C11b Ti2Pd (-1.5% biaxial strain in the (001) plane) was studied in MACE-MPA-0 (machine-learned potential), where its E(ε) − E(0) equals 3.184 meV atom⁻¹ and its ⟨σ_∥⟩ (tension positive) equals -2.033 GPa. tetragonal GaB2N2P in I-4m2 (+3.6% biaxial strain in the (001) plane, other dimensions held) was studied in LDA, where its m_h* (harmonic average over directions) equals 0.359 m_e, its E(ε) − E(0) equals 35.49 meV atom⁻¹ and its ⟨σ_∥⟩ (tension positive) equals 15.86 GPa. Within GGA-PBE, antifluorite lithium sulfide in Fm-3m is found to have an atomic volume of 15.5 Å³/atom. Experimentally, Li2S (Fm-3m) has a volume of 15.62 Å³/atom (diffraction). Within GW (G₀W₀@PBEsol), zinc-blende aluminum phosphide is found to have a calculated band gap of 2.20 eV. When it is measured, the band gap is 2.49 eV (300 K, indirect).